[r²SCAN] CuRu₄Ni₃ (P2/m, #10): bulk modulus B0 = 260 GPa
[LDA] CdSnP₂ chalcopyrite, [110], [001] shear strain component = +1.8% (remark: doubtful: the gap is so narrow that the bands may be inverted): average electron effective mass = 0.03 m_e [measured: unstrained CdSnP2 (I-42d): electron mass = 0.035 m_e (density-of-states)]
[r²SCAN+rVV10] TiSnPtS6 (P-31c): average electron effective mass = 1.16 m_e
[r²SCAN] In₆S₇ (P2₁/m, #11), (010) biaxial strain, ε = -0.75%: a-axis length = 9.099 Å, b-axis lattice constant = 3.927 Å, unit-cell parameter c = 17.25 Å, calculated density = 5.031 g/cc, mean nearest-neighbour (NN) spacing = 2.600 Å, minimum first-shell coordination distance d_min of In = 2.525 Å [measured: In6S7 (P21/m): a = 9.088 Å (on the paper's own axes)]
[HSE06] Ag₃BiO₄ (P1, #1) (remark: doubtful: it includes the strain energy of another functional's geometry): formation energy from the elements = -0.15 eV atom⁻¹
[MACE-MPA-0 (machine-learned potential)] NbCo₂Sb (Fm3̄m, #225): mean atomic volume = 14.7 Å³/atom
[GGA-PBEsol] Pd₈Ag (I4/mmm, #139): lowest zone-center optical phonon frequency (negative if imaginary) = 121.5 cm^-1
[GGA-PBEsol] Sr₅CaO₆ (C2/m, #12), (010) biaxial strain, ε = -3%: total energy per atom referenced to zero strain = 19.67 meV atom⁻¹, average in-plane normal stress (+ tensile, − compressive) = -6.486 GPa
[r²SCAN] FeIr₂ (P3̄m1, #164), magnetic ordering: UUD (remark: doubtful: the run may have ended in a false, metastable or unconverged electronic or spin state): largest local magnetic moment (spin contribution) = 0.010 Bohr magnetons, energy referenced to the calculation started from parallel spins = 1231 meV per Fe atom
[r²SCAN] CdGa4As4Se (Cm): formation energy from the elements = -0.49 eV atom⁻¹
[LDA] Zr₆GeSb (Pm3̄, #200): mean atomic volume = 20.2 Å³/atom
[r²SCAN+D3(BJ)] C₆H₈As₂ (P2₁/c, #14): mh* (harmonic average over directions) = 0.429 m_e